Crystal, Space group, Functional, Volume [Å³/atom], measured
CsCl-type CsBr, -, MACE-MPA-0 (machine-learned potential), 42.2, -
MgZnBr4, P2/m, PET-MAD-S 1.6+D3(BJ) (machine-learned potential), 25.6, -
Lu4Pt2CoNiSb4, No. 160, PBEsol, 21.0, -
LaAgF4, No. 166, PBEsol+D3(BJ), 15.6, -
cubic Ti2C, -, PET-OMat-S (machine-learned potential), 13.4, -
Li2ScInO4, No. 119, r²SCAN, 10.5, -
SnC3Si12, No. 156, PBEsol, 16.7, -
Ag4AuBi, No. 5, LDA, 18.0, -
ScCuO2, C2/m, LDA, 12.2, "ScCuO2 (P63/mmc): volume 12.77 Å³/atom (100 K, diffraction)"
Al3InN4, P3m1, PET-MAD-S 1.6 (machine-learned potential), 11.6, -
Cd2ZnHgSSe3, Pm, PBEsol, 26.0, -
Ti2GeO6, No. 21, AM05, 18.8, -